Relaxed structures from a DFT study of interstitial Ag in GeO2 (P3121)

They can include metastable forms and reference structures, such as a clean host or a free molecule. Learned potentials proposed many of the starting structures, and made any amorphous part.

A periodic cell (AgGe24O48, charge +1), relaxed in r2SCAN with forces of up to 0.16 eV/Å left:
73
Lattice="-4.9875 -8.6387 0 -9.9751 0 0 0 0 -11.3487" pbc="T T T"
O -4.148 -4.686 -10.853
O -1.659 -0.401 -10.866
O -9.172 -4.617 -10.844
O -7.036 -0.593 -10.85
Ag -10.499 -7.73 -10.405
O -13.856 -7.323 -9.965
O -8.436 -7.16 -9.957
O -11.322 -3.068 -9.955
O -6.303 -3.085 -9.942
Ge -5.185 -4.354 -9.455
Ge -7.572 -8.635 -9.434
Ge -10.225 -4.342 -9.441
Ge -7.976 -0.083 -9.395
O -11.198 -5.764 -9.008
O -6.213 -5.687 -8.97
O -3.779 -1.21 -8.977
O -9 -1.39 -8.868
O -11.815 -8.316 -8.088
O -4.196 -3.905 -8.068
O -6.616 -8.296 -8.004
O -9.266 -4.021 -8.001
Ge -3.62 -2.316 -7.587
Ge -11.154 -6.764 -7.522
Ge -6.077 -6.689 -7.523
Ge -8.677 -2.447 -7.474
O -9.478 -7.036 -7.054
O -6.967 -2.585 -7.1
O -1.943 -2.533 -7.097
O -4.408 -6.903 -7.018
O -11.92 -5.965 -6.163
O -6.985 -5.981 -6.193
O -4.464 -1.647 -6.191
O -9.444 -1.736 -6.061
Ge -8.65 -6.255 -5.694
Ge -6.139 -1.877 -5.707
Ge -1.175 -1.875 -5.65
Ge -3.61 -6.189 -5.615
O -9.289 -4.675 -5.243
O -4.219 -4.599 -5.185
O -6.765 -0.303 -5.219
O -1.782 -0.299 -5.162
O -11.365 -2.967 -4.275
O -6.331 -2.925 -4.295
O -13.75 -7.251 -4.215
O -8.821 -7.248 -4.239
Ge -12.701 -8.594 -3.766
Ge -7.773 -8.579 -3.751
Ge -10.293 -4.288 -3.844
Ge -5.271 -4.239 -3.808
O -6.242 -5.649 -3.398
O -11.316 -5.618 -3.295
O -8.78 -1.262 -3.269
O -3.82 -1.278 -3.27
O -11.609 -8.267 -2.405
O -6.747 -8.216 -2.357
O -9.276 -3.952 -2.44
O -4.318 -3.902 -2.36
Ge -6.009 -6.667 -1.984
Ge -11.006 -6.681 -1.937
Ge -8.626 -2.401 -1.936
Ge -3.667 -2.342 -1.872
O -4.352 -6.945 -1.457
O -6.965 -2.739 -1.453
O -9.332 -6.886 -1.368
O -2.003 -2.637 -1.389
O -6.764 -5.856 -0.591
O -11.851 -6.14 -0.452
O -9.426 -1.778 -0.492
O -4.545 -1.649 -0.483
Ge -8.407 -6.091 -0.064
Ge -13.568 -6.272 -0.018
Ge -6.193 -2.08 -0.024
Ge -11.094 -2.004 -0.004

A periodic cell (AgGe24O48, charge +3), relaxed in r2SCAN with forces of up to 0.29 eV/Å left:
73
Lattice="-4.9875 -8.6387 0 -9.9751 0 0 0 0 -11.3487" pbc="T T T"
Ge -11.069 -1.952 -11.305
Ge -8.629 -6.246 -11.238
Ge -6.012 -2.079 -11.207
O -4.549 -4.416 -10.958
O -1.763 -0.386 -10.855
O -9.221 -4.668 -10.795
O -6.511 -0.476 -10.561
O -13.303 -7.331 -10.364
O -8.834 -7.376 -9.913
O -11.33 -3.02 -9.924
O -6.408 -3.011 -9.771
Ge -2.801 -0.093 -9.455
Ge -5.361 -4.386 -9.371
Ge -10.258 -4.308 -9.397
Ge -7.793 -0.043 -9.31
O -11.184 -5.759 -9.006
O -6.349 -5.779 -8.977
O -3.855 -1.43 -9.008
O -8.86 -1.351 -8.901
O -6.815 -8.372 -8.021
O -4.245 -4.071 -8.049
O -9.291 -3.97 -7.962
O -11.815 -8.279 -7.905
Ge -3.638 -2.474 -7.597
Ge -6.197 -6.804 -7.532
Ge -11.129 -6.706 -7.517
Ge -8.632 -2.411 -7.479
O -4.492 -6.966 -7.118
O -1.952 -2.663 -7.11
O -6.977 -2.739 -6.985
O -9.494 -6.99 -6.895
O -11.983 -5.937 -6.187
O -4.422 -1.78 -6.171
O -6.956 -6.115 -6.076
O -9.463 -1.624 -6.126
Ge -1.188 -1.854 -5.755
Ge -3.666 -6.272 -5.716
Ge -6.085 -1.994 -5.657
Ge -8.646 -6.126 -5.642
O -1.911 -0.292 -5.277
O -6.728 -0.411 -5.237
O -4.261 -4.713 -5.128
O -9.078 -4.512 -5.145
O -13.812 -7.355 -4.325
O -11.292 -2.808 -4.256
O -6.217 -2.937 -4.15
O -8.922 -7.263 -4.056
Ge -7.774 -0.047 -3.873
Ge -5.303 -4.373 -3.771
Ge -10.164 -4.065 -3.805
Ge -2.806 -0.097 -3.802
O -11.097 -5.548 -3.499
O -6.423 -5.636 -3.3
O -3.879 -1.391 -3.291
O -8.763 -1.302 -3.171
Ge -10.353 -6.958 -2.829
O -11.56 -8.201 -2.622
O -6.853 -8.337 -2.372
O -4.198 -4.049 -2.26
O -9.197 -3.91 -2.344
Ge -6.225 -6.758 -1.946
Ge -8.534 -2.375 -1.782
Ge -3.585 -2.35 -1.838
O -4.52 -6.8 -1.512
O -1.92 -2.636 -1.39
O -6.853 -2.597 -1.316
O -9.769 -7.029 -1.125
Ge -3.784 -5.355 -0.851
O -12.022 -5.507 -0.777
O -7.056 -6.026 -0.586
O -4.412 -1.648 -0.463
O -9.382 -1.707 -0.39
Ag -11.623 -7.291 -0.067

A periodic cell (AgGe24O48, charge +2, atomic moments summing to 0.9 μB), relaxed in r2SCAN:
73
Lattice="-4.9875 -8.6387 0 -9.9751 0 0 0 0 -11.3487" pbc="T T T"
Ge -13.573 -6.275 -11.345
Ge -11.085 -1.978 -11.339
O -4.161 -4.685 -10.85
O -9.158 -4.595 -10.867
O -6.995 -0.56 -10.846
O -1.617 -0.364 -10.832
Ag -10.27 -8.128 -10.404
O -8.486 -7.18 -9.962
O -11.318 -3.058 -9.957
O -6.357 -3.101 -9.976
O -13.883 -7.323 -9.939
Ge -10.222 -4.34 -9.462
Ge -5.213 -4.347 -9.468
Ge -7.489 -8.603 -9.385
Ge -7.992 -0.067 -9.385
O -11.117 -5.815 -9.07
O -6.232 -5.685 -8.963
O -3.766 -1.139 -8.982
O -8.985 -1.383 -8.864
O -11.634 -8.302 -8.268
O -4.236 -3.854 -8.095
O -9.279 -4.025 -8.011
O -6.59 -8.254 -7.944
Ge -3.645 -2.279 -7.594
Ge -11.079 -6.742 -7.547
Ge -6.049 -6.636 -7.485
Ge -8.688 -2.462 -7.467
O -6.973 -2.587 -7.118
O -1.968 -2.493 -7.117
O -9.424 -7.035 -7.033
O -4.37 -6.868 -7.032
O -11.889 -5.976 -6.198
O -6.954 -5.935 -6.156
O -4.488 -1.605 -6.208
O -9.466 -1.742 -6.069
Ge -8.619 -6.235 -5.664
Ge -6.154 -1.883 -5.718
Ge -3.573 -6.171 -5.617
Ge -1.195 -1.886 -5.646
O -6.823 -0.315 -5.266
O -9.316 -4.673 -5.241
O -4.179 -4.581 -5.178
O -1.784 -0.305 -5.152
O -11.399 -2.99 -4.281
O -6.324 -2.926 -4.306
O -13.738 -7.227 -4.218
O -8.784 -7.205 -4.193
Ge -12.733 -8.611 -3.795
Ge -10.326 -4.31 -3.842
Ge -5.249 -4.227 -3.813
Ge -7.761 -8.568 -3.741
O -6.225 -5.632 -3.391
O -11.323 -5.65 -3.262
O -8.838 -1.265 -3.304
O -3.845 -1.234 -3.252
O -11.638 -8.313 -2.425
O -9.326 -3.969 -2.425
O -6.743 -8.21 -2.339
O -4.339 -3.861 -2.341
Ge -5.991 -6.664 -1.991
Ge -8.684 -2.399 -1.973
Ge -11.065 -6.733 -1.911
Ge -3.685 -2.301 -1.865
O -7.013 -2.741 -1.514
O -4.343 -6.936 -1.446
O -2.026 -2.579 -1.363
O -9.436 -7.032 -1.191
O -6.778 -5.866 -0.595
O -9.417 -1.763 -0.496
O -4.612 -1.625 -0.478
O -11.848 -6.236 -0.39
Ge -8.413 -6.069 -0.074
Ge -6.26 -2.135 -0.074

A periodic cell (AgGe24O48, charge +4, atomic moments summing to 0.9 μB), relaxed in r2SCAN with forces of up to 0.22 eV/Å left:
73
Lattice="-4.9875 -8.6387 0 -9.9751 0 0 0 0 -11.3487" pbc="T T T"
Ge -11.058 -1.956 -11.303
Ge -8.635 -6.25 -11.246
Ge -5.999 -2.092 -11.231
O -4.561 -4.385 -10.957
O -9.235 -4.675 -10.802
O -1.745 -0.389 -10.841
O -6.525 -0.473 -10.604
O -13.275 -7.323 -10.323
O -8.85 -7.384 -9.926
O -11.339 -3.036 -9.927
O -6.407 -2.98 -9.769
Ge -2.804 -0.085 -9.457
Ge -5.372 -4.366 -9.363
Ge -10.263 -4.324 -9.398
Ge -7.759 -0.114 -9.3
O -11.195 -5.781 -9.014
O -6.356 -5.762 -8.972
O -3.858 -1.418 -8.995
O -8.866 -1.382 -8.904
O -4.235 -4.067 -8.057
O -6.82 -8.356 -8.02
O -9.296 -3.994 -7.961
O -11.807 -8.29 -7.904
Ge -3.629 -2.473 -7.593
Ge -6.199 -6.787 -7.526
Ge -11.121 -6.711 -7.509
Ge -8.637 -2.438 -7.469
O -4.49 -6.959 -7.122
O -1.943 -2.664 -7.109
O -6.969 -2.738 -6.999
O -9.485 -6.991 -6.9
O -11.982 -5.948 -6.181
O -4.421 -1.782 -6.17
O -6.954 -6.102 -6.068
O -9.455 -1.635 -6.122
Ge -3.67 -6.272 -5.709
Ge -6.087 -1.996 -5.661
Ge -1.181 -1.859 -5.747
Ge -8.647 -6.117 -5.644
O -1.895 -0.286 -5.288
O -6.732 -0.407 -5.247
O -4.257 -4.706 -5.135
O -9.105 -4.515 -5.138
O -13.821 -7.357 -4.319
O -6.225 -2.938 -4.155
O -11.307 -2.81 -4.248
O -8.913 -7.257 -4.059
Ge -7.785 -0.057 -3.878
Ge -5.306 -4.371 -3.784
Ge -10.182 -4.069 -3.79
Ge -2.783 -0.087 -3.812
O -11.123 -5.55 -3.465
O -6.391 -5.651 -3.287
O -3.878 -1.364 -3.298
O -8.765 -1.315 -3.176
Ge -10.347 -6.977 -2.854
O -11.564 -8.211 -2.629
O -6.839 -8.346 -2.369
O -4.192 -4.024 -2.271
O -9.21 -3.917 -2.333
Ge -6.209 -6.772 -1.933
Ge -3.57 -2.319 -1.85
Ge -8.532 -2.384 -1.784
O -4.504 -6.797 -1.449
O -1.915 -2.643 -1.384
O -6.849 -2.617 -1.326
O -9.801 -7.021 -1.128
Ge -3.807 -5.287 -0.88
O -12.035 -5.48 -0.76
O -7.057 -6.04 -0.582
O -4.402 -1.633 -0.468
O -9.372 -1.699 -0.389
Ag -11.65 -7.282 -0.104

A periodic cell (AgGe24O48, charge +3), relaxed in r2SCAN:
73
Lattice="-4.9875 -8.6387 0 -9.9751 0 0 0 0 -11.3487" pbc="T T T"
Ge -1.106 -1.914 -11.333
O -9.266 -4.726 -10.948
O -4.204 -4.623 -10.878
O -6.83 -0.347 -10.834
O -1.674 -0.324 -10.832
O -13.842 -7.265 -9.916
O -8.72 -7.275 -9.881
O -11.216 -2.926 -9.88
O -6.289 -2.872 -9.927
Ge -10.25 -4.348 -9.551
Ge -5.232 -4.213 -9.517
Ge -7.669 -8.612 -9.435
Ge -12.732 -8.525 -9.425
O -6.346 -5.513 -9.07
O -11.281 -5.639 -8.958
O -3.701 -1.31 -8.924
O -8.878 -1.053 -8.501
O -9.115 -4.053 -8.188
O -11.784 -8.186 -7.971
O -6.616 -8.164 -8.036
O -4.27 -3.962 -8.048
Ge -6.218 -6.489 -7.651
Ge -10.994 -6.663 -7.56
Ge -8.472 -2.587 -7.571
Ge -3.564 -2.42 -7.573
O -9.337 -6.937 -7.065
O -4.43 -6.716 -7.117
O -1.899 -2.758 -7.064
O -6.821 -2.692 -7.067
Ag -9.368 -0.01 -6.61
O -6.893 -5.907 -6.151
O -11.812 -5.941 -6.141
O -9.417 -1.941 -6.1
O -4.338 -1.738 -6.134
Ge -8.554 -6.25 -5.633
Ge -13.463 -6.07 -5.641
Ge -11.202 -2.176 -5.561
Ge -5.998 -1.997 -5.636
O -9.249 -4.705 -5.154
O -6.74 -0.456 -5.204
O -1.625 -0.505 -5.166
O -4.136 -4.61 -5.019
O -13.858 -7.617 -4.725
O -8.686 -7.359 -4.281
O -6.31 -3.037 -4.257
O -11.341 -3.161 -4.147
Ge -7.738 -0.137 -3.783
Ge -2.684 -0.061 -3.774
Ge -10.22 -4.453 -3.692
Ge -5.272 -4.319 -3.656
O -11.266 -5.806 -3.284
O -6.223 -5.753 -3.338
O -8.845 -1.407 -3.307
O -3.737 -1.396 -3.327
O -6.667 -8.348 -2.373
O -11.85 -8.312 -2.35
O -9.199 -4.037 -2.327
O -4.288 -3.941 -2.258
Ge -6.096 -6.758 -1.879
Ge -8.614 -2.44 -1.865
Ge -11.108 -6.793 -1.821
Ge -3.608 -2.367 -1.847
O -9.439 -7.083 -1.36
O -4.401 -6.919 -1.426
O -6.915 -2.594 -1.431
O -1.944 -2.642 -1.348
O -6.934 -6.026 -0.519
O -4.447 -1.593 -0.492
O -11.904 -6.064 -0.429
O -9.387 -1.743 -0.439
Ge -8.595 -6.304 -0.012
Ge -3.63 -6.221 0
Ge -6.119 -1.876 -0.033

A periodic cell (AgGe24O48, charge +1), relaxed in r2SCAN:
73
Lattice="-4.9875 -8.6387 0 -9.9751 0 0 0 0 -11.3487" pbc="T T T"
Ge -3.683 -6.3 -11.336
Ge -8.558 -6.005 -11.255
Ge -6.18 -2.115 -11.296
Ge -1.157 -1.924 -11.323
O -1.898 -0.374 -10.895
O -4.329 -4.75 -10.835
O -6.641 -0.468 -10.849
O -9.172 -4.464 -10.733
O -13.743 -7.382 -9.952
O -8.783 -7.214 -9.966
O -6.368 -3.091 -9.857
O -11.336 -2.927 -9.888
Ge -7.679 -0.042 -9.462
Ge -7.775 -8.575 -9.413
Ge -5.259 -4.377 -9.386
Ge -10.269 -4.219 -9.351
O -11.234 -5.641 -8.985
O -8.708 -1.381 -8.971
O -6.297 -5.701 -8.887
O -3.864 -1.248 -8.939
O -11.668 -8.276 -8.067
O -4.194 -3.938 -8.057
O -6.712 -8.308 -8.041
O -9.282 -3.912 -7.928
Ge -11.046 -6.703 -7.583
Ge -3.612 -2.35 -7.57
Ge -6.083 -6.755 -7.486
Ge -8.548 -2.365 -7.514
O -4.396 -7.004 -7.063
O -9.373 -6.937 -7.084
O -1.922 -2.569 -7.118
O -6.884 -2.632 -7.018
O -11.869 -6.006 -6.182
O -9.387 -1.617 -6.15
O -6.908 -6.083 -6.08
O -4.389 -1.705 -6.119
Ge -13.536 -6.267 -5.691
Ge -1.095 -1.879 -5.722
Ge -8.6 -6.291 -5.631
Ge -6.061 -1.938 -5.617
O -4.285 -4.718 -5.268
O -1.74 -0.331 -5.175
O -9.178 -4.7 -5.149
O -6.671 -0.361 -5.13
O -8.863 -7.391 -4.262
O -11.268 -2.924 -4.312
O -13.703 -7.261 -4.241
O -6.257 -3.006 -4.221
Ge -5.281 -4.42 -3.848
Ge -10.238 -4.255 -3.818
Ge -2.797 -0.068 -3.798
Ge -12.665 -8.59 -3.741
O -6.342 -5.722 -3.325
O -11.357 -5.531 -3.342
O -8.749 -1.254 -3.25
O -3.795 -1.437 -3.246
O -4.195 -4.176 -2.459
O -11.633 -8.158 -2.353
O -9.298 -3.891 -2.373
O -6.896 -8.268 -2.316
Ge -6.149 -6.72 -1.886
Ge -11.177 -6.511 -1.904
Ge -3.569 -2.637 -1.944
Ge -8.655 -2.34 -1.869
O -4.493 -7.031 -1.38
O -9.469 -6.537 -1.369
O -7.001 -2.697 -1.379
O -1.91 -2.703 -1.383
Ag -9.133 -8.636 -0.946
O -12.006 -5.931 -0.477
O -6.904 -5.939 -0.481
O -4.47 -2.091 -0.48
O -9.472 -1.625 -0.473

A periodic cell (AgGe24O48, charge +1), relaxed in r2SCAN with forces of up to 0.20 eV/Å left:
73
Lattice="-4.9875 -8.6387 0 -9.9751 0 0 0 0 -11.3487" pbc="T T T"
O -4.178 -4.708 -10.86
O -1.676 -0.395 -10.886
O -9.233 -4.645 -10.847
O -7.027 -0.584 -10.844
Ag -10.58 -7.606 -10.359
O -13.897 -7.358 -9.988
O -8.46 -7.167 -9.971
O -6.31 -3.08 -9.955
O -11.335 -3.046 -9.952
Ge -7.594 -8.636 -9.456
Ge -5.203 -4.355 -9.46
Ge -10.256 -4.329 -9.428
Ge -7.994 -0.101 -9.411
O -11.277 -5.708 -8.964
O -6.244 -5.678 -8.973
O -3.784 -1.229 -8.998
O -9.004 -1.414 -8.884
O -11.859 -8.296 -8.092
O -4.21 -3.908 -8.077
O -6.648 -8.299 -8.018
O -9.267 -4.027 -8.003
Ge -3.625 -2.321 -7.601
Ge -11.192 -6.751 -7.51
Ge -6.102 -6.694 -7.539
Ge -8.674 -2.454 -7.48
O -9.507 -7.019 -7.076
O -6.965 -2.6 -7.105
O -1.953 -2.551 -7.1
O -4.43 -6.898 -7.038
O -7.004 -5.997 -6.198
O -4.471 -1.639 -6.21
O -11.948 -5.988 -6.127
O -9.448 -1.736 -6.074
Ge -8.672 -6.261 -5.705
Ge -6.14 -1.884 -5.713
Ge -1.178 -1.889 -5.658
Ge -3.648 -6.2 -5.618
O -9.31 -4.684 -5.242
O -4.256 -4.611 -5.189
O -6.793 -0.318 -5.24
O -1.788 -0.311 -5.178
O -8.851 -7.274 -4.266
O -11.368 -2.966 -4.273
O -6.341 -2.922 -4.298
O -13.793 -7.272 -4.227
Ge -12.736 -8.614 -3.79
Ge -7.798 -8.601 -3.78
Ge -10.303 -4.292 -3.837
Ge -5.295 -4.246 -3.807
O -6.288 -5.643 -3.401
O -11.342 -5.61 -3.295
O -8.808 -1.283 -3.28
O -3.836 -1.307 -3.296
O -11.643 -8.28 -2.432
O -6.792 -8.226 -2.375
O -9.281 -3.962 -2.435
O -4.333 -3.915 -2.363
Ge -11.047 -6.696 -1.952
Ge -6.063 -6.675 -1.995
Ge -8.635 -2.406 -1.936
Ge -3.676 -2.353 -1.884
O -4.406 -6.958 -1.477
O -6.971 -2.725 -1.459
O -9.374 -6.885 -1.382
O -2.013 -2.645 -1.396
O -6.805 -5.861 -0.598
O -11.902 -6.167 -0.472
O -9.437 -1.779 -0.495
O -4.546 -1.65 -0.499
Ge -8.445 -6.106 -0.072
Ge -3.644 -6.297 -0.037
Ge -6.195 -2.066 -0.029
Ge -11.108 -2 -0.014

A periodic cell (AgGe24O48, charge +3), relaxed in r2SCAN with forces of up to 0.36 eV/Å left:
73
Lattice="-4.9875 -8.6387 0 -9.9751 0 0 0 0 -11.3487" pbc="T T T"
Ge -8.399 -6.265 -11.343
Ge -1.242 -2.12 -11.29
O -9.096 -4.752 -10.771
O -4.082 -4.732 -10.759
O -7.002 -0.591 -10.845
O -1.491 -0.508 -10.635
Ge -8.766 -0.619 -10.369
O -14.031 -7.535 -10.264
Ag -11.345 -7.464 -9.97
O -8.706 -7.436 -10.041
O -11.346 -3.326 -10.027
O -6.271 -3.108 -9.979
Ge -10.123 -4.42 -9.384
Ge -5.213 -4.405 -9.41
Ge -2.677 -0.062 -9.369
O -6.275 -5.743 -9.01
O -3.727 -1.425 -9.027
O -9.202 -1.462 -8.945
O -11.087 -5.851 -8.822
O -11.417 -8.313 -8.209
O -4.275 -3.989 -7.986
O -6.783 -8.26 -7.924
O -9.241 -4.017 -7.932
Ge -3.614 -2.413 -7.554
Ge -6.132 -6.679 -7.504
Ge -8.693 -2.387 -7.505
Ge -11.005 -6.874 -7.22
O -6.973 -2.475 -7.186
O -4.431 -6.857 -7.086
O -1.934 -2.604 -7.067
O -9.313 -6.919 -6.865
O -4.46 -1.63 -6.219
O -11.939 -5.944 -6.092
O -6.886 -5.844 -6.139
O -9.45 -1.666 -6.1
Ge -6.138 -1.841 -5.759
Ge -3.68 -6.133 -5.668
Ge -1.176 -1.856 -5.657
Ge -8.508 -6.103 -5.51
O -6.763 -0.224 -5.337
O -4.226 -4.542 -5.161
O -1.799 -0.272 -5.208
O -9.246 -4.57 -5.065
O -13.811 -7.229 -4.291
O -6.362 -2.846 -4.319
O -11.36 -2.876 -4.222
O -8.751 -7.164 -4.12
Ge -12.708 -8.521 -3.866
Ge -7.751 -8.572 -3.774
Ge -5.319 -4.182 -3.823
Ge -10.316 -4.187 -3.716
O -6.376 -5.527 -3.374
O -3.844 -1.242 -3.31
O -8.778 -1.166 -3.245
O -11.359 -5.485 -3.111
O -11.6 -8.248 -2.504
O -6.698 -8.244 -2.386
O -9.349 -3.804 -2.272
O -4.389 -3.847 -2.346
Ge -6.076 -6.641 -2.049
Ge -8.534 -2.307 -1.957
Ge -10.956 -6.72 -1.942
Ge -3.649 -2.31 -1.942
O -4.345 -6.798 -1.667
O -9.32 -6.915 -1.365
O -6.914 -2.643 -1.411
O -1.971 -2.6 -1.441
O -6.742 -6.037 -0.509
O -4.416 -1.61 -0.479
O -11.868 -6.389 -0.357
O -9.436 -1.69 -0.391
Ge -3.714 -6.266 -0.139
Ge -6.03 -2.072 -0.004

A periodic cell (AgGe54O108, charge +3), relaxed in r2SCAN:
163
Lattice="7.4813 -4.3193 -11.3487 0 8.6387 -11.3487 7.4813 4.3193 11.3487" pbc="T T T"
O 8.041 2.651 -17.49
Ge 6.371 2.415 -16.993
O 5.726 3.976 -16.52
O 8.641 5.722 -15.659
O 3.699 5.661 -15.609
O 6.279 1.426 -15.513
Ge 7.189 -0.004 -15.122
Ge 4.713 4.309 -15.113
Ge 9.692 4.397 -15.148
O 8.661 3.025 -14.674
O 6.142 7.34 -14.578
O 11.168 7.274 -14.646
O 5.745 4.664 -13.716
O 10.682 4.688 -13.718
O 8.293 0.388 -13.631
Ge 8.856 2.129 -13.187
Ge 6.409 6.205 -13.222
Ge 11.38 6.237 -13.227
O 8.099 6.03 -12.789
O 5.563 1.66 -12.683
O 3.096 6.107 -12.735
Ge 8.727 -0.903 -12.28
O 7.975 2.766 -11.824
O 5.614 6.921 -11.815
O 10.571 6.935 -11.822
Ge 6.32 2.428 -11.286
Ge 11.373 2.402 -11.305
Ge 3.974 6.594 -11.302
Ge 8.899 6.688 -11.342
O 8.07 -0.003 -10.96
O 8.244 8.257 -10.876
O 13.213 8.262 -10.872
O 10.699 3.949 -10.828
O 5.694 4.005 -10.822
O 3.483 8.191 -10.62
O 11.163 1.309 -9.936
O 3.655 5.609 -9.893
O 8.659 5.637 -9.945
O 13.667 5.651 -9.925
O 6.122 1.448 -9.817
Ge 7.161 0.067 -9.452
Ge 7.228 8.586 -9.473
Ge 12.2 8.594 -9.462
Ge 4.722 4.297 -9.375
Ge 9.702 4.321 -9.414
Ge 2.239 8.636 -9.326
O 6.22 -1.359 -9.049
O 6.178 7.258 -8.991
O 11.184 7.256 -8.953
O 3.686 2.957 -8.922
O 8.641 3.005 -8.9
O 1.139 7.346 -8.946
O 8.25 0.334 -8.091
O 13.239 8.98 -8.083
O 5.721 4.672 -7.972
O 10.722 4.661 -8.016
O 8.186 8.974 -8.047
O 3.213 9.032 -7.926
Ge 6.359 -2.397 -7.621
Ge 8.882 1.89 -7.557
Ge 3.844 1.877 -7.543
Ge 11.369 6.223 -7.53
Ge 1.344 6.255 -7.544
Ge 6.38 6.258 -7.545
O 8.057 -2.617 -7.173
O 10.549 1.674 -7.057
O 3.037 6.083 -7.097
O 10.533 10.24 -7.108
O 8.044 6.007 -7.047
O 13.035 5.967 -7.003
O 5.496 1.619 -6.934
O 5.554 -1.72 -6.203
O 10.51 -1.576 -6.204
O 5.545 7.012 -6.18
O 8.055 2.466 -6.082
O 3.05 2.608 -6.15
O 13.042 2.618 -6.131
O 10.553 6.946 -6.141
Ge 8.847 -1.917 -5.758
Ge 3.881 -2.008 -5.728
Ge 1.377 2.389 -5.664
Ge 11.362 2.386 -5.656
Ge 6.365 2.478 -5.692
Ge 8.877 6.723 -5.66
Ge 3.86 6.828 -5.726
O 3.235 -0.419 -5.3
O 8.128 -0.355 -5.266
O 10.741 3.962 -5.187
O 5.934 4.082 -5.171
O 8.249 8.294 -5.179
O 3.212 8.376 -5.208
O 0.816 3.963 -5.081
O 1.222 1.314 -4.272
O 11.164 1.319 -4.256
O 3.705 5.765 -4.307
O 8.687 5.674 -4.248
O 6.226 9.995 -4.225
O 6.116 1.35 -4.097
Ge 2.244 -0.061 -3.892
Ge 7.292 -0.1 -3.764
Ge 12.199 -0.034 -3.807
Ge 9.739 4.348 -3.786
Ge 4.835 4.526 -3.845
Ge 7.263 8.651 -3.761
O 3.918 3.037 -3.522
O 8.702 2.986 -3.335
O 13.555 3.072 -3.277
O 6.219 7.324 -3.259
O 11.184 7.285 -3.257
O 8.693 11.669 -3.217
Ge 4.702 1.621 -2.896
O 3.482 0.388 -2.66
O 13.227 0.342 -2.408
O 8.219 0.387 -2.373
O 5.761 4.738 -2.37
O 10.738 4.665 -2.364
O 8.298 8.998 -2.366
Ge 8.93 1.947 -1.938
Ge 13.743 1.933 -1.922
Ge 11.37 6.226 -1.852
Ge 6.422 6.294 -1.84
Ge 8.879 10.566 -1.846
O 0.513 1.951 -1.539
O 10.555 1.651 -1.382
O 3.006 6.043 -1.35
O 8.08 6.014 -1.352
O 5.573 10.306 -1.4
O 5.258 1.633 -1.192
O 2.981 3.197 -0.797
O 8.004 2.656 -0.606
O 13.002 2.622 -0.488
O 5.556 6.958 -0.453
O 8.06 11.26 -0.451
O 10.573 6.931 -0.442
Ag 3.343 1.394 -0.131
Ge 6.412 2.404 0.029
Ge 11.342 2.365 0.038
Ge 6.374 11.012 0.011
Ge 8.898 6.71 0.051
O 10.684 3.93 0.485
O 5.762 3.957 0.486
O 8.253 8.279 0.52
O 1.703 1.349 0.988
O 6.174 1.274 1.35
O 11.156 1.299 1.426
O 8.684 5.655 1.453
Ge 4.759 4.331 1.901
Ge 9.698 4.293 1.904
Ge 7.216 8.63 1.905
O 3.794 2.915 2.325
O 8.658 2.949 2.369
O 6.167 7.302 2.39
O 10.747 4.624 3.291
O 5.745 4.68 3.315
O 8.218 9.006 3.319
Ge 8.858 1.89 3.775
Ge 3.909 1.972 3.818
Ge 6.361 6.258 3.798
O 5.561 1.676 4.317
O 8.041 6.044 4.28
O 8.078 2.614 5.191
Ge 6.408 2.381 5.699
O 5.744 3.948 6.15
